Simulation summary

Within AM05, ScSI in Pmmn (remark: it relaxed far from the starting structure) is found to have a theoretical least direct gap of 1.72 eV.

Within r2SCAN0, Mg3Sb2 (trimagnesium diantimonide) in P-3m1 is found to have a volume of 25.9 Å³/atom. In experiments on Mg3Sb2 (P-3m1), the volume is 26.18 Å³/atom (diffraction).

Heusler TiCo2Si was studied in revTPSS, where its spin moment of Co equals 1.03 μB and its spin moment of Ti equals 0.01 μB.

Within HSEsol, hexagonal La2O2S in P-3m1 is found to have a lattice constant a of 4.014 Å and a lattice constant c of 6.885 Å. When it is measured, a = 4.051, c = 6.943 Å (A-type rare earth oxide).

MgB4 in Pnma was studied in DFT-r2SCAN, where its formation energy equals -0.17 eV/atom. When it is measured, the formation enthalpy is -105.02 kJ/mol (powder, 298.15 K, equilibrium pressure).

B2 LaMg in Pm-3m was studied in optB88-vdW, where its formation energy equals -0.10 eV/atom. In the lab, it shows a formation enthalpy of -4.3 kcal/mol, or -0.0932 eV/atom (298 K).

Within revPBE, spinel cadmium thiochromite is found to have a lattice constant a of 10.398 Å. Experimentally, it has a = 10.21 Å (spinel).

Within SCAN, cubic caesium lead chloride is found to have a lattice constant a of 5.649 Å. In the lab, it shows a = 5.605 Å (perovskite, high-temperature form, above 47 C).

rock-salt lithium bromide was studied in rev-vdW-DF2, where its lattice constant a equals 5.460 Å. When it is measured, a = 5.42 Å (fcc, 0 K, extrapolated from room temperature to static limit, zero-point motion removed).

Within HSE06+D3, orthorhombic SiS2 in Ibam is found to have a formation energy of -0.74 eV/atom. In the lab, it shows a formation enthalpy of -250.6 kJ/mol (298 K).

CdCeCsSe3 in Cmcm (geometry: r2SCAN-rVV10) was studied in r2SCAN+rVV10 with independent particles and HSE06's gap, where absorption reaches 1 per μm, where its theoretical optical gap equals 3.77 eV. Experimentally, CdCeCsSe3 (Cmcm) has a band gap of 2.4 eV (orthorhombic).

Within LC-ωPBE, orthorhombic LaGaO3 in Pnma (on the r2SCAN structure) is found to have a theoretical least direct gap of 10.97 eV. Experiment gives it a band gap of 4.4 eV (orthorhombic perovskite).